[SCAN] W (Im-3m): calculated bandgap energy = 0.00 eV; vs experiment: band gap = 0 eV (a metal, no gap)
[DFT (LDA)] InAlN2 (Pmc21): directional harmonic mean hole mass ⟨1/m_h*⟩⁻¹ = 0.504 m₀
[PET-OMAD-S (machine-learned potential)] CaCdO2 (P4/mmm): shear modulus (VRH average) = 63.55 GPa, E_VRH = 162.6 GPa, largest normal-mode wavenumber at the simulation cell's Brillouin-zone center = 395.5 1/cm, alloy formation enthalpy from the Fm-3m parent compounds CdO and CaO = -14.33 meV atom⁻¹, polycrystalline Poisson's ratio ν (Hill average) = 0.279, polycrystalline longitudinal sound velocity = 5.982 km/s
[DFT (PBEsol)] Au3Cu (Pm-3m): cell parameter a = 3.975 angstrom, density = 17.30 g/cm^3, average distance from each atom to its closest neighbor = 2.811 angstrom; vs experiment: a = 3.98 Å (diffraction)
[mBJ] Ba2ZnTeO6 (Fm-3m): calculated E_g (direct) = 2.790 eV
[DFT (PBEsol)] YPd2Si2 (I4/mmm): mean atomic volume = 16.6 Å3/atom
[DFT (PBEsol)] ScGaAlN3 (I4mm) (remark: without LO-TO splitting): maximum zone-center phonon frequency (no LO-TO splitting) = 712 1/cm
[DFT (PBEsol)] Li2CN2 (I4/mmm): elastic stiffness constant C13 = 43.69 GPa, elastic stiffness constant C33 = 139.6 GPa, elastic stiffness constant C44 = 6.45 GPa, polycrystalline Poisson's ratio ν (Hill average) = 0.365
[SCAN] PbZnS2 (P-4m2): CBM effective mass = 0.36 m₀
[WC] CsAu (Pm-3m), -2.4% biaxial strain in the (110) plane: calculated bandgap energy = 0.56 eV; vs experiment: unstrained CsAu (CsCl type, Pm-3m): optical gap = 2.6 eV (298 K)
[DFT (PBE)] NbMo (Pm-3m), m/n superlattice, m = 1, n = 1: compression modulus = 217 GPa
[DFT (PBEsol)] LiI (Fm-3m): polycrystalline Poisson's ratio ν (Hill average) = 0.229, polycrystalline longitudinal sound velocity = 3.142 km/s, v_t (polycrystal) = 1.863 km/s, θ_D from the mean sound velocity = 208.2 K; vs experiment: Poisson's ratio = 0.264 (single crystal, 300 K), longitudinal speed of sound = 2.846 km/s (isotropic speed), transverse speed of sound = 1.609 km/s (NaCl structure, polycrystal, derived from elastic constants and density, VRH average), Debye temperature = 200.5 K (calorimetric, low-temperature heat capacity)